Calculated properties

r²SCAN run on tetragonal La2Co2Ni2P3 [No. 119] finished: density = 6.89 g/cm³, energy above competing phases = 98 meV/atom, cohesive energy = 5.01 eV/atom, states at Fermi level = 0.32 per eV per atom
a Pourbaix diagram (r²SCAN+U, with tabulated energies of ions and oxides) run on double perovskite Ba2NiWO6, pH: 7 finished: driving force to decompose in water at pH 7 and 1.23 V = 0.18 eV per atom, share of its atoms other than O and H that dissolve or leave as gas at pH 7 and 1.23 V = 100 %, volume of the solids with oxygen that it turns into at pH 7 and 1.23 V, over its own = 0.0
r²SCAN run on orthorhombic GdO(OH) [No. 31] finished: density = 6.93 g/cm³, energy above competing phases = 33 meV/atom, cohesive energy = 5.76 eV/atom
HSE06 run on monoclinic BeIn2At4 [No. 4] finished: calculated least direct gap = 2.41 eV
r²SCAN run on alpha-CdSO4 finished: formation energy = -1.53 eV/atom; vs experiment: formation enthalpy = -933.4 kJ/mol (single crystal, 298 K)
r²SCAN run on cubic Ar2NaSbF6 [No. 225] finished: density = 3.34 g/cm³, energy above competing phases = 44 meV/atom, cohesive energy = 3.04 eV/atom
r²SCAN run on cubic Os2MnGa [No. 225] finished: volume = 13.4 Å³/atom
r²SCAN run on cubic Ba2LaBiO6 [No. 225] finished: density = 6.90 g/cm³, energy above competing phases = 29 meV/atom, cohesive energy = 5.30 eV/atom
r²SCAN+U run on orthorhombic SrThTi2O6 [No. 26] finished: net magnetic moment = 0.00 μB/atom
r²SCAN+U run on tetragonal CrGeO4 [No. 109], element: Li finished: mean binding energy of Li in the voids = 3.09 eV per atom, mean voltage on filling with Li = 3.09 V, swelling on filling with Li = 15.1 %, Li atoms taken up per formula unit = 1
r²SCAN run on Au finished: net magnetic moment = 0.00 μB/atom
the Bethe-Salpeter equation (on r²SCAN's bands) run on monoclinic Sr2ZnWO6 [No. 12] finished: binding energy of the lowest singlet exciton by the Bethe-Salpeter equation = 0.998 eV, height of the first bright exciton above the lowest singlet = 148 meV, total oscillator strength of the first bright exciton = 0.15 per nm³, best-polarised oscillator strength of the first bright exciton = 0.5 per nm³, height of the lowest singlet exciton above the lowest triplet = 352.0 meV
PBE run on Li3BO3 [R3m] finished: net magnetic moment = 0.00 μB/atom
r²SCAN run on orthorhombic RbAuS [No. 63] finished: volume = 30.3 Å³/atom; vs experiment: volume = 29.63 Å³/atom (diffraction)
r²SCAN+rVV10 run on rhombohedral Li2SiTeO6 [No. 146] finished: calculated band gap = 4.40 eV
PBE run on trigonal Sn2(BO3)Br [No. 165] finished: formation energy = -1.60 eV/atom